* niobium copper silicide Nb5Cu4Si4 (I4/m, #87), +1% equibiaxial strain in (001): MACE-MPA-0 (machine-learned potential) average volume per atom 15 A^3/atom; vs measured: unstrained Nb5Cu4Si4 (I4/m): volume = 14.38 Å³/atom (diffraction)
* Cs2AuInBr6 (I4/mmm): optB88-vdW average volume per atom 35 A^3/atom
* intermetallic Li2AgSn (Fm-3m, #225): DFT-PBEsol average volume per atom 17 A^3/atom; vs measured: volume = 17.68 Å³/atom (diffraction)
* osbornite (titanium nitride): PBE+D3(BJ)-ATM average volume per atom 9 A^3/atom; vs measured: volume = 9.51 Å³/atom (diffraction)